DFT results

In experiments on Bi2O6W (C2/m), the volume is 14.40 Å³/atom (diffraction). Within GGA-PBEsol, Bi₂O₆W (C2/m) is found to have a mean atomic volume of 13.8 Å³/atom.
Within r²SCAN, Ga₄NP₃ (P3m1) (+2% uniaxial deformation along [11̄00]) is found to have a mean atomic volume of 18.2 Å³/atom.
When C8H6O4 (P-1) at ambient pressure is measured, the volume is 9.85 Å³/atom (298 K, diffraction). C8H6O4 (P-1) (at 2 GPa) was studied in rev-vdW-DF2, where its mean atomic volume equals 8.5 Å³/atom.
Within PBE+U, Co₆O₁₆Sr₄W (Fmm2) is found to have a mean atomic volume of 17.4 Å³/atom.
YCoNi3Sn6 (Cm) was studied in MACE-MPA-0 (machine-learned potential), where its mean atomic volume equals 19.6 Å³/atom.
In₂Ni₃ (P3̄m1) was studied in PET-OMat-S (machine-learned potential), where its mean atomic volume equals 16.0 Å³/atom.
Sn4HfS4Se6 (P3m1) was studied in r²SCAN+D3(BJ), where its mean atomic volume equals 24.8 Å³/atom.
Within vdW-DF2, PbS₃Sn₂ (P3̄m1) is found to have a mean atomic volume of 29.0 Å³/atom.
Within PET-MAD-S 1.6 (machine-learned potential), Au₄Mg₃Zr₂ (P3̄m1) is found to have a mean atomic volume of 19.3 Å³/atom.
Within r²SCAN, AlFeGa (I4mm) is found to have a mean atomic volume of 12.5 Å³/atom.
Experiment gives CaO4Sc2 (Pnma) a volume of 12.20 Å³/atom (diffraction). CaO₄Sc₂ (Fd3̄m) was studied in MACE-MPA-0+D3(BJ) (machine-learned potential), where its mean atomic volume equals 13.4 Å³/atom.
PdTa (P4/mmm) was studied in HSE12s, where its mean atomic volume equals 16.0 Å³/atom.
Within HSE06, Nb5C4N (R-3m) (at 10 GPa) is found to have a mean atomic volume of 10.6 Å³/atom.
As₂Hf₆Si (P3) was studied in GGA-PBEsol, where its mean atomic volume equals 18.6 Å³/atom.
In experiments on O2Si (P3221) at ambient pressure, the volume is 12.56 Å³/atom (diffraction). O₂Si (Ama2) (under 16 GPa pressure) was studied in HSE06, where its mean atomic volume equals 11.2 Å³/atom.
AsGa₆P₄Sb (C222) was studied in PET-OMAD-S (machine-learned potential), where its mean atomic volume equals 21.8 Å³/atom.
Within rVV10, He (Fm-3m) (remark: doubtful: two programs disagree under rVV10) is found to have a mean atomic volume of 16.7 Å³/atom.
When unstrained Cu2GeHgS4 (I-42m) is measured, the volume is 19.84 Å³/atom (diffraction). Within GGA-PBEsol, stannite Cu₂GeHgS₄ (+1% uniaxial deformation along [100]) is found to have a mean atomic volume of 19.5 Å³/atom.
Within Stillinger-Weber (force field), Cd₈SeTe₇ (Pmm2) is found to have a mean atomic volume of 33.1 Å³/atom.
In₂MgN₄Si (I4̄2m) was studied in GGA-PBEsol, where its mean atomic volume equals 12.9 Å³/atom.
Within GGA-PBEsol, CdMg5S5Se (P3m1) is found to have a mean atomic volume of 23.5 Å³/atom.
In2SSe2 (I41md) (at 2 GPa) was studied in HSE06, where its mean atomic volume equals 31.3 Å³/atom.
Al₅W (R32) ((101̄0) plane strained biaxially by -2%) was studied in PET-OMAD-S (machine-learned potential), where its mean atomic volume equals 14.8 Å³/atom.
Experimentally, Cl2H8N4Zn (C2/m) has a volume of 9.44 Å³/atom (diffraction). Within SOGGA11, Cl₂H₈N₄Zn (C2/m) (remark: doubtful: it relaxed to a cell whose proportions differ from the given one's by over 8%) is found to have a mean atomic volume of 13.5 Å³/atom.
Within SOGGA, Fe₂MgMnN (P4/mmm) ((001) plane strained biaxially by +1%) is found to have a mean atomic volume of 10.8 Å³/atom.
AlGaIn₂Sc₈ (Imm2) was studied in r²SCAN, where its mean atomic volume equals 22.0 Å³/atom.
AlPd₂Y (P6₃/mmc) was studied in r²SCAN+SOC, where its mean atomic volume equals 18.7 Å³/atom.
IrLiNbTl (F4̄3m) was studied in vdW-DF-C09, where its mean atomic volume equals 16.1 Å³/atom.
Within BEEF-vdW, Ge₂Si₃Sn₂ (R3m) is found to have a mean atomic volume of 25.9 Å³/atom.
Within r²SCAN+rVV10, CeNiCd (P-62m) is found to have a mean atomic volume of 20.0 Å³/atom.
Al₃CuPt (R3m) (under 2.5 GPa pressure) was studied in r²SCAN, where its mean atomic volume equals 14.3 Å³/atom.
Within r²SCAN, LuCuO2 (R-3m) (-0.8% uniaxial strain along [1-100]) is found to have a mean atomic volume of 14.5 Å³/atom.